Simulation summary

We ran r2SCAN meta-GGA on tetragonal N1 Nb1 Zr1 (P4/nmm, #129) and found that its volume per atom is 14.5 Å³ per atom.
We ran r2SCAN+rVV10 on tetragonal Ag1 B1 Cl4 (P$\bar{4}$2c, #112) and found that its volume per atom is 25.7 Å³ per atom.
When monoclinic F7 Li4 Ni2 O1 (Cm, #8) is calculated with r2SCAN+U, the volume per atom is 10.2 Å³ per atom.
When orthorhombic O6 Pa2 Y1 (Immm, #71) is calculated with r2SCAN meta-GGA, the volume per atom is 13.2 Å³ per atom.
When rhombohedral Cu3 In1 Y4 (R$\bar{3}$m, #166) is calculated with r2SCAN meta-GGA, the volume per atom is 22.3 Å³ per atom.
We ran r2SCAN+rVV10 on triclinic C$_{14}$H$_{12}$BrN$_5$O$_2$ (P$\bar{1}$, #2) and found that its volume per atom is 10.1 Å³ per atom.
When tetragonal Hf2 O5 S2 Sm2 (I4/mmm, #139) is calculated with r2SCAN meta-GGA, the volume per atom is 16.9 Å³ per atom.
When calcite-type VBO3 (R-3c) is calculated with r2SCAN+U, the volume per atom is 9.0 Å³ per atom. In the lab, VBO3 (R-3c) shows a volume of 8.64 Å³/atom (diffraction).
We ran r2SCAN meta-GGA on ScHfGaGe3 (Amm2) and found that its volume per atom is 17.9 Å³ per atom.
We ran r2SCAN meta-GGA on triclinic Ag1 O8 Sc1 W2 (P1, #1) and found that its volume per atom is 12.7 Å³ per atom.
We ran r2SCAN meta-GGA on VPd5Au4 (P4/mmm) and found that its volume per atom is 15.8 Å³ per atom.
When triclinic Cr1 Mn5 O24 P6 (P1, #1) is calculated with r2SCAN+U, the volume per atom is 11.9 Å³ per atom.
When monoclinic In1 Pd8 Zn2 (C2/m, #12) is calculated with r2SCAN meta-GGA, the volume per atom is 15.0 Å³ per atom.
When orthorhombic Dy1 Ge2 Rh1 (Immm, #71) is calculated with r2SCAN meta-GGA, the volume per atom is 18.7 Å³ per atom.
When ThCo5 (P6/mmm) is calculated with r2SCAN meta-GGA, the volume per atom is 14.1 Å³ per atom. When it is measured, the volume is 14.43 Å³/atom (diffraction).
We ran r2SCAN meta-GGA on rhombohedral Fe3 Ni2 (R$\bar{3}$m, #166) and found that its volume per atom is 11.4 Å³ per atom.
We ran r2SCAN meta-GGA on Fe3NiSb4 (P2/m) and found that its volume per atom is 18.2 Å³ per atom.
When monoclinic C1 F2 La4 N1 (P2/m, #10) is calculated with r2SCAN meta-GGA, the volume per atom is 18.9 Å³ per atom.
When hexagonal MnGe (manganese monogermanide) (P6$_3$/mmc, #194) is calculated with r2SCAN meta-GGA, the volume per atom is 16.3 Å³ per atom.
When tetragonal Al1 B2 Fe5 Mn2 (P4/mbm, #127) is calculated with r2SCAN meta-GGA, the volume per atom is 10.4 Å³ per atom.
We ran r2SCAN meta-GGA on tetragonal Pd6 W1 Zn1 (P4/mmm, #123) and found that its volume per atom is 14.7 Å³ per atom.
We ran r2SCAN meta-GGA on tetragonal Ru5 Ta4 Zn1 (P4/mmm, #123) and found that its volume per atom is 15.3 Å³ per atom.
We ran r2SCAN+rVV10 on Y3BBi (Cmmm) and found that its volume per atom is 25.7 Å³ per atom.
We ran r2SCAN meta-GGA on orthorhombic Ru4 Sn1 Ta3 (Pmmm, #47) and found that its volume per atom is 15.9 Å³ per atom.
We ran r2SCAN+rVV10 on triclinic C$_9$H$_{17}$Cl$_4$N$_3$O$_5$Pt (P$\bar{1}$, #2) and found that its volume per atom is 10.5 Å³ per atom.
We ran r2SCAN meta-GGA on tetragonal Er1 Ni4 P2 (P4$_2$/mnm, #136) and found that its volume per atom is 12.5 Å³ per atom.
We ran r2SCAN meta-GGA on tetragonal Ir1 Pt2 Rh5 (I4/mmm, #139) and found that its volume per atom is 14.2 Å³ per atom.
We ran r2SCAN meta-GGA on cubic Ni7 V1 (Fm$\bar{3}$m, #225) and found that its volume per atom is 10.7 Å³ per atom.
We ran r2SCAN+rVV10 on monoclinic C$_{11}$H$_{16}$ClN$_5$O$_2$ (Cc, #9) and found that its volume per atom is 8.6 Å³ per atom.
We ran r2SCAN meta-GGA on orthorhombic Ac2 H8 Mg1 (Imm2, #44) and found that its volume per atom is 12.0 Å³ per atom.
When Ti4Zn3Al (Pmmm) is calculated with r2SCAN meta-GGA, the volume per atom is 15.6 Å³ per atom.
When trigonal Co1 Ge2 La6 S14 (P3, #143) is calculated with r2SCAN meta-GGA, the volume per atom is 23.6 Å³ per atom.